With revPBE, we obtain for Cs4SnS4 in No. 215 a mean atomic volume of 44.0 Å³/atom. Calculations on Cs2Nb2I3Br3 in No. 38 (+0.5% biaxial strain in the (001) plane) with SevenNet-l3i5 (machine-learned potential) yield a mean atomic volume of 40.8 Å³/atom. With PBE, we obtain for 6H-SiC (+1% uniaxial strain along [11-20]) a mean atomic volume of 10.6 Å³/atom. In experiments on unstrained SiC (6-layer polytype, P63mc), the volume is 10.36 Å³/atom (diffraction). With PBE, we obtain for Nb3WO8 in No. 10 (-3% uniaxial strain along [010]) a mean atomic volume of 11.7 Å³/atom. Calculations on Ga3PSb2 in No. 44 (-3.6% biaxial strain in the (010) plane) with r²SCAN+rVV10 yield a mean atomic volume of 24.2 Å³/atom. Calculations on ZnNi3O4 in No. 166 (+1% biaxial strain in the (0001) plane) with PET-OMat-S (machine-learned potential) yield a mean atomic volume of 9.7 Å³/atom. Calculations on ilmenite LiNbO3 with SevenNet-0 (machine-learned potential) yield a mean atomic volume of 11.7 Å³/atom. In the lab, it shows a volume of 11.26 Å³/atom (diffraction). With PET-MAD-S 1.6 (machine-learned potential), we obtain for hexagonal Co2Ge in No. 194 (at 6 GPa) a mean atomic volume of 10.8 Å³/atom. Calculations on Al4TeSe2S in No. 156 with r²SCAN+rVV10 yield a mean atomic volume of 25.6 Å³/atom. With MACE-MPA-0 (machine-learned potential), we obtain for NbP in No. 225 a mean atomic volume of 15.2 Å³/atom. Calculations on PdRuOs4 in No. 67 with MACE-MPA-0 (machine-learned potential) yield a mean atomic volume of 14.9 Å³/atom. Calculations on brookite TiO2 in No. 61 with rigid-ion Morse (force field) yield a mean atomic volume of 10.8 Å³/atom. Experimentally, TiO2 (Pbca) has a volume of 10.72 Å³/atom (diffraction). Calculations on Y6GaAlN8 in No. 12 with PBEsol yield a mean atomic volume of 12.9 Å³/atom. With MACE-MPA-0 (machine-learned potential), we obtain for LaBiGa2O6 in No. 155 a mean atomic volume of 12.2 Å³/atom. With SevenNet-0 (machine-learned potential), we obtain for Sr2TiRuO6 in No. 87 a mean atomic volume of 12.4 Å³/atom. Calculations on PtPdGe2 in Pmn21 (at 7.5 GPa) with PBE yield a mean atomic volume of 15.9 Å³/atom. Calculations on Ga4TeSe2S in No. 156 with PET-MAD-S 1.6+D3(BJ) (machine-learned potential) yield a mean atomic volume of 24.9 Å³/atom. With PBE+D3(BJ), we obtain for In4TeSe2S in No. 156 a mean atomic volume of 29.9 Å³/atom. With PBEsol, we obtain for HfRuSi in No. 216 a mean atomic volume of 17.8 Å³/atom. With LDA, we obtain for YScCo2Ga10 in Pmmm a mean atomic volume of 15.6 Å³/atom. With PBE, we obtain for AgCl in No. 216 (+2% uniaxial strain along [110]) a mean atomic volume of 27.7 Å³/atom. When unstrained AgCl (Fm-3m) is measured, the volume is 21.33 Å³/atom (diffraction). With PBE, we obtain for Mn3S2Se in No. 119 (no spin) a mean atomic volume of 16.4 Å³/atom. With MACE-MPA-0 (machine-learned potential), we obtain for BaAuInAs2 in No. 156 a mean atomic volume of 28.5 Å³/atom. Calculations on WMoS2Te2 in No. 187 with LDA yield a mean atomic volume of 20.1 Å³/atom.